Calculated properties

Within r2SCAN+rVV10, MgHg2Te3 (22-1) (Cc, #9) is found to have a surface energy of 0.37 J/m2.

Sr3Si2As4 (C2/c) was studied in DFT (r2SCAN), where its lattice thermal conductivity along a at 300 K by the Boltzmann equation in r2SCAN equals 3.21 W/(m K), its lattice thermal conductivity along b at 300 K by the Boltzmann equation in r2SCAN equals 2.66 W/(m K), its lattice thermal conductivity along c at 300 K by the Boltzmann equation in r2SCAN equals 3.12 W/(m K), its free path beyond which half of the heat is carried at 300 K by the Boltzmann equation in r2SCAN equals 33.2 nm, its mean lattice thermal conductivity with one isotope of each element at 300 K by the Boltzmann equation in r2SCAN equals 3.17 W/(m K) and its share of the heat-carrying phonons' scattering that is by four-phonon collisions at 300 K by the Boltzmann equation in r2SCAN equals 8.4 %.

brownmillerite (C4AF) was studied in hybrid DFT (HSE06), where its free path beyond which half of the heat is carried at 300 K by the Boltzmann equation in HSE06 equals 3.9 nm and its share of the heat-carrying phonons' scattering that is by four-phonon collisions at 300 K by the Boltzmann equation in HSE06 equals 15.2 %.

thorium oxide telluride (ThOTe) (P4/nmm, #129) was studied in DFT (r2SCAN), where its net moment equals 0.00 μB/atom.

Within r2SCAN+rVV10, kyawthuite (bismuth antimonate) (C2/c, #15) is found to have a computed least direct gap of 3.55 eV.

Within DFT (r2SCAN), dirubidium pentafluoroaluminate (Rb2AlF5) (P4/mmm, #123) is found to have a density-of-states mass of the electrons of 0.64 mₑ, a density-of-states mass of the holes of 20.92 mₑ, an electrons' least distance to the next band, among the states near their edge of 2.59 eV, an electron mass in the lightest direction of 0.61 mₑ, an electron mass in the heaviest direction of 0.72 mₑ and a distance from the electrons' edge to the other spin's of 0.00 eV.

TmIr2P2 (P4/nmm, #129) was studied in DFT (r2SCAN), where its phonon-limited resistivity at 300 K equals 42.1 μΩ cm.

Within DFT (r2SCAN), La5Ni2Al3 (001) (Cmcm, #63) (non-spin-polarized) is found to have a surface energy of 1.01 J/m2.

Within r2SCAN+rVV10, the (100) surface of Tl3S2 (P21) is found to have a surface energy of 0.32 J/m2.

Within DFT (r2SCAN), ErIrGe2 (Immm) is found to have a mean linear thermal expansion at 300 K in the full quasi-harmonic approximation by r2SCAN of 9.1 10⁻⁶/K and a share of the positive part of the expansion at 300 K that modes with a negative Grüneisen parameter cancel, by r2SCAN of 1 %.

Within DFT (r2SCAN), Y4ThN5 (I4/m, #87) is found to have a density of 7.16 g/cm³, an energy above competing phases of 3 meV/atom, a cohesive energy of 6.55 eV/atom and a states at Fermi level of 0.15 per eV per atom.

Within DFT-PBEsol, Sc4Mg3Zn (P4/mmm) is found to have a volume of 21.4 Å³/atom.

Mg2Pd5Sb (Pbam, #55) was studied in DFT (r2SCAN), where its net moment equals 0.00 μB/atom.

Within HSE06+D3, K2Sb4S7 (C2/c, #15) is found to have a net moment of 0.00 μB/atom.

Zn4O3S (I-42m) was studied in PBEsol, with HSE06's band energies, where its weighted electron mobility, the mobility times the density-of-states mass to the power 3/2 equals 47 cm²/(V s) and its electron mobility along c equals 490 cm²/(V s).

Within DFT (r2SCAN), filled skutterudite CeRu4As12 is found to have an energy of formation of -0.55 eV/atom.

Ca2LaRh (Pnma) (spin-orbit: if heavy) was studied in linear response in r2SCAN, where its electron-phonon coupling λ in r2SCAN, with any correction for spin-orbit coupling equals 0.31.

When AgP2 (P21/c) is measured, the volume is 18.76 Å³/atom (diffraction). Within DFT (r2SCAN), silver diphosphide (AgP2) (P21/c, #14) is found to have a volume of 18.9 Å³/atom.

Within r2SCAN+U, A-site-ordered perovskite NdCu3Fe4O12 is found to have a free path beyond which half of the heat is carried at 300 K by the Boltzmann equation in r2SCAN+U of 70.2 nm and a share of the heat-carrying phonons' scattering that is by four-phonon collisions at 300 K by the Boltzmann equation in r2SCAN+U of 3.0 %.

Within DFT (r2SCAN), YSc2Sb (Cmcm, #63) is found to have a spin polarisation of the current, negative for the minority spin of 0.00 %, a lowest plasma frequency of any direction of 0.88 eV, a highest plasma frequency of any direction of 1.18 eV, a resistivity times mean free path of 72.7 10⁻¹⁶ Ω m², a resistivity times mean free path, along the best axis of 60.7 10⁻¹⁶ Ω m² and a resistivity times mean free path, along the worst axis of 96.8 10⁻¹⁶ Ω m².

PrScO3 (Pnma) was studied in DFT (r2SCAN), where its lattice thermal conductivity along a at 300 K by the Boltzmann equation in r2SCAN equals 5.12 W/(m K), its lattice thermal conductivity along b at 300 K by the Boltzmann equation in r2SCAN equals 5.54 W/(m K), its lattice thermal conductivity along c at 300 K by the Boltzmann equation in r2SCAN equals 5.97 W/(m K), its free path beyond which half of the heat is carried at 300 K by the Boltzmann equation in r2SCAN equals 78.7 nm, its mean lattice thermal conductivity with one isotope of each element at 300 K by the Boltzmann equation in r2SCAN equals 5.55 W/(m K) and its share of the heat-carrying phonons' scattering that is by four-phonon collisions at 300 K by the Boltzmann equation in r2SCAN equals 8.0 %.

Within r2SCAN+rVV10, Ga4SbAs3 (110) (P-43m, #215) is found to have a surface energy of 0.77 J/m2.

The (101) surface of Pr3Si2S8I (C2/c) was studied in r2SCAN+rVV10, where its surface energy equals 0.59 J/m2.

Within r2SCAN, from the elastic constants, MgAl2SiN4 (Pmn21, #31) is found to have a longitudinal sound speed of a polycrystal of 10.64 km/s, a shear sound speed of a polycrystal of 6.19 km/s and a Debye temperature from the elastic constants of 933 K.